Computed values

Compound & Symmetry & System & Functional & Remark & Result & observed \\
\hline
Rb5AgTe3 & P-62m & - & r²SCAN & - & mean atomic volume 49.2 Å^3/atom & - \\
L10 NiFe & - & pressurized to 15 GPa & r²SCAN & without LO-TO splitting & ω_max(Γ) 346 cm-1 & - \\
TaNbP2 & P4/mmm & - & PET-OMAD-S (machine-learned potential) & - & lowest Γ-point phonon frequency excluding acoustic modes (imaginary reported as negative) -189.4 cm-1 & - \\
Li2Mg3As2S & P4/mmm & - & PET-OMAD-S (machine-learned potential) & - & lowest Γ-point phonon frequency excluding acoustic modes (imaginary reported as negative) 78.88 cm-1 & - \\
Hg6S5Se & P-4m2 & - & PBE+D3(BJ) & - & calculated band gap 0.00 eV & - \\
TaTiN & P4/nmm & -0.5% biaxial strain in the (100) plane & r²SCAN & - & mean atomic volume 12.5 Å^3/atom & - \\
GaAl4As4Sb & R3m & -1.6% (0001) biaxial strain & GFN1-xTB (tight binding) & - & strain-induced change in total energy 4.550 meV atom⁻¹; average of the two in-plane principal stresses (tension taken as positive) -2.067 GPa & - \\
Sc5InN6 & P2/m & ε_[010] = -1%, uniaxial & PBE & - & maximum first-shell bond length around nitrogen 2.354 Å; average transverse strain 0.204 % & - \\
Ru5Cu3 & Im-3m & - & SevenNet-l3i5 (machine-learned potential) & without LO-TO splitting & ω_max(Γ) 232 cm-1 & - \\
tetragonal CsAuI3 & I4/mmm & - & PBE & - & lowest Γ-point phonon frequency excluding acoustic modes (imaginary reported as negative) 17.92 cm-1 & - \\
VNbO4 & Cmmm & +1% (100) biaxial strain & AM05 & - & magnetic moment 0.32 μB/atom & - \\
InN & F-43m & - & PBE & without LO-TO splitting & ω_max(Γ) 436 cm-1 & InN (F-43m): highest zone-centre phonon = 457 cm⁻¹ (film, Raman scattering) \\
M'-YTaO4 & - & +2% (010) biaxial strain & PET-OMat-S (machine-learned potential) & - & mean atomic volume 12.8 Å^3/atom & unstrained YTaO4 (P2/c): volume = 12.21 Å³/atom (diffraction) \\
wurtzite ZnS & P63mc & - & SevenNet-0+D3(BJ) (machine-learned potential) & - & mean atomic volume 19.5 Å^3/atom & volume = 19.81 Å³/atom (diffraction) \\
CuAuSn & I4/mmm & -3% (110) biaxial strain & PBE & - & electronic density of states near the Fermi level (within about 0.2 eV) 0.314 states/eV per atom; strain-induced change in total energy 15.17 meV atom⁻¹; average of the two in-plane principal stresses (tension taken as positive) -4.053 GPa & - \\
Bi2AlFeO6 & R3 & ε_[0001] = -3%, uniaxial & HSEsol & not the ground state & calculated band gap 2.96 eV & - \\